Simulation summary

[r2SCAN] rhombohedral SrCa3N (space group R3m, No. 160): atomic volume = 32.0 Å³/atom
[r2SCAN] tetragonal NaTmF4 (space group P4/nbm, No. 125): atomic volume = 12.6 Å³/atom
[r2SCAN+rVV10] monoclinic Tl4TiSe4 (space group P21/c, No. 14): density = 7.20 g/cm^3, decomposition energy ΔEd (compound minus competing phases) = -27 meV/atom, cohesion energy = 3.55 eV atom⁻¹
[r2SCAN+rVV10] rhombohedral La2TeCl2 (space group R-3m, No. 166): atomic volume = 31.2 Å³/atom
[r2SCAN] monoclinic erbium niobate (space group C2/c, No. 15): atomic volume = 12.0 Å³/atom
[PBE] Ba2CuWO6 (space group I4/m): atomic volume = 13.9 Å³/atom [experimental value: volume 13.37 Å³/atom (diffraction)]
[r2SCAN+rVV10] orthorhombic RbCu2FeS3 (space group Pmm2, No. 25): magnetic moment = 0.00 Bohr magnetons per atom
[r2SCAN] rhombohedral KFe2Cr2Se5 (space group R3m, No. 160): magnetic moment = 0.00 Bohr magnetons per atom